Simulation summary

Q: What does DFT (r2SCAN) give for chalcopyrite zinc tin nitride (+1% strain applied along the [001] axis)?
A: The E_strain is 0.471 meV/atom and the longitudinal stress in uniaxial tension (+) or compression (−) is 1.197 GPa.

Task: estimate the PBEsol+SOC result for ordered In0.75Al0.25P0.75Sb0.25 in No. 160 (remark: doubtful: it includes the strain energy of another functional's geometry).
Answer: E_f -0.16 eV/atom

When unstrained Sn (β-Sn, I41/amd) is measured, the highest zone-centre phonon is 132.5 cm⁻¹ (Γ5 mode, neutron scattering).
Task: estimate the DFT-PBEsol result for beta-tin in No. 141 (+0.5% strain applied along the [001] axis) (remark: without LO-TO splitting).
Answer: top zone-centre optical mode 132 cm⁻¹

Task: estimate the SevenNet-l3i5 (machine-learned potential) result for Cs2POF5 in No. 107.
Answer: Hill-averaged shear modulus GH 5.94 GPa, Young's modulus (Voigt–Reuss–Hill average) 15.85 GPa, elastic constant C11 23.35 GPa, elastic constant C12 12.62 GPa, elastic constant C13 11.83 GPa and elastic constant C33 24.86 GPa

Q: What does DFT (LDA) give for Hf2PdGa in Fm-3m?
A: The E_f is -0.47 eV/atom.

Task: estimate the B3LYP result for AsNbO4 in Cmc21.
Answer: theoretical smallest valence-to-conduction band gap at the same k-point 3.993 eV

Task: estimate the SevenNet-0 (machine-learned potential) result for Y2BiO2 in No. 139.
Answer: atomic volume 20.8 Å^3/atom

In experiments on SiO2 (phase not stated), the band gap is 9.0 eV (300 K).
Q: What does hybrid DFT (HSE06) give for silica in No. 87?
A: The theoretical energy band gap is 8.51 eV.

Task: estimate the optB86b-vdW result for AgAl2B6 in P6/mmm.
Answer: theoretical energy band gap 0.00 eV

Q: What does DFT-PBEsol give for CePdSb in No. 194?
A: The atomic volume is 23.3 Å^3/atom.

Q: What does DFT-PBEsol give for ordered LaPtSb0.5P0.5 in No. 156?
A: The density of states within about 0.2 eV of the Fermi energy is 0.415 states/eV per atom, the Hill-averaged shear modulus GH is 37.47 GPa, the Young's modulus (Voigt–Reuss–Hill average) is 100.5 GPa, the elastic constant C11 is 187.4 GPa, the elastic constant C12 is 115.7 GPa and the elastic constant C13 is 74.35 GPa.

Q: What does rMS-RPBEl give for IrCo7 in No. 225 (keeping the IrRh7 lattice)?
A: The density of states within about 0.2 eV of the Fermi energy is 0.706 states/eV per atom, the spin polarisation in the vicinity of the Fermi level is -47.70 % and the max. atomic spin moment ms is 2.022 Bohr magnetons.

Q: What does PET-OMAD-S (machine-learned potential) give for Cu2HgSiSeTe3 in No. 8 (-1.2% strain applied along the [100] axis) (remark: without LO-TO splitting)?
A: The top zone-centre optical mode is 366 cm⁻¹.

Q: What does DFT (LDA) give for aluminum niobate in No. 65 (under biaxial strain of +2% in the (100) plane)?
A: The theoretical energy band gap is 1.59 eV.

Q: What does rev-vdW-DF2 give for rhombohedral graphite (carbon) in No. 166 (under biaxial strain of -1.6% in the (0001) plane)?
A: The lowest optical phonon frequency at Γ (imaginary shown as negative) is 848.3 cm⁻¹.

Q: What does DFT (LDA) give for YScF6 in No. 225?
A: The E_f is -4.23 eV/atom.

Q: What does DFT-PBEsol give for SrMgZn2F8 in Cmmm (+2.4% biaxial strain in the (001) plane)?
A: The total (electronic + ionic) dielectric constant is 10.0.

Task: estimate the DFT (LDA) result for cubic CsCdCl3 in Pm-3m.
Answer: electron effective mass m* 0.24 mₑ

Task: estimate the DFT (r2SCAN) result for KTlCu2Cl4 in No. 23.
Answer: directional harmonic mean hole mass ⟨1/mh*⟩⁻¹ 1.677 mₑ

Task: estimate the DFT (r2SCAN) result for NaLuTe2 in R-3m.
Answer: electron effective mass m* 0.44 mₑ

Task: estimate the DFT-PBEsol result for MgNi2Ga in No. 123 (keeping the MgPt2Ga lattice).
Answer: lowest optical phonon frequency at Γ (imaginary shown as negative) 59.73 cm⁻¹

Task: estimate the LDA+SOC result for hafnium ditelluride in No. 186 (at 1.5 GPa).
Answer: density of states within about 0.2 eV of the Fermi energy 0.327 states/eV per atom

Q: What does DFT (r2SCAN) give for MgSnPBi in No. 24 (remark: without LO-TO splitting)?
A: The top zone-centre optical mode is 332 cm⁻¹.

When CaCuO2 (infinite-layer, P4/mmm) is measured, the highest zone-centre phonon is 573 cm⁻¹ (film, 300 K, infrared reflectivity).
Task: estimate the PET-OMAD-S (machine-learned potential) result for CaCuO2 in P4/mmm (+3% biaxial strain in the (100) plane) (remark: without LO-TO splitting).
Answer: top zone-centre optical mode 640 cm⁻¹